First-principles data

Co₃NiSiPb [P3m1, No. 156], -1.5% axial strain in the [0001] direction by MACE-MPA-0 (machine-learned potential) => atomic volume 13.3 A^3/atom
scandium indium aluminum oxide (ScInAl₂O₆) [R3, No. 146], -4.5% axial strain in the [0001] direction by SevenNet-0 (machine-learned potential) => atomic volume 10.0 A^3/atom
ordered Hf₀.₅Ti₀.₅WO₄ [Cmm2, No. 35], under biaxial strain of -0.75% in the (001) plane by PET-OMAD-S (machine-learned potential) => atomic volume 11.3 A^3/atom
Cu3Au-type PdCu₃ by r2SCAN+SOC => atomic volume 12.4 A^3/atom; vs expt.: volume = 12.56 Å³/atom (diffraction)
lead scandium bismuth oxide (Pb₂ScBiO₆) [P4/mmm, No. 123] by SevenNet-0 (machine-learned potential) => atomic volume 14.9 A^3/atom
NbNi₂Zn intermetallic [P4/mmm, No. 123] by PBEsol => atomic volume 12.6 A^3/atom
TaNb3C4 [C2/m], at 4.5 GPa by r2SCAN => atomic volume 11.1 A^3/atom
cubic perovskite SrCoO3 [Pm-3m], -2% biaxial strain in the (001) plane by rSCAN => atomic volume 10.8 A^3/atom; vs expt.: unstrained SrCoO3 (Pm-3m): volume = 11.23 Å³/atom (diffraction)
scandium indium nitride (Sc₂InN₃) [Immm, No. 71] by PBEsol => atomic volume 11.7 A^3/atom
Re2Cr [P-3m1], -2.4% biaxial strain in the (10-10) plane by PBEsol => atomic volume 13.4 A^3/atom
δ-WN [P-6m2] by SCAN => atomic volume 10.0 A^3/atom; vs expt.: volume = 10.23 Å³/atom (diffraction)
Ti₄Ir₇Co intermetallic [C2/m, No. 12], under 5 GPa pressure by MACE-MPA-0 (machine-learned potential) => atomic volume 15.2 A^3/atom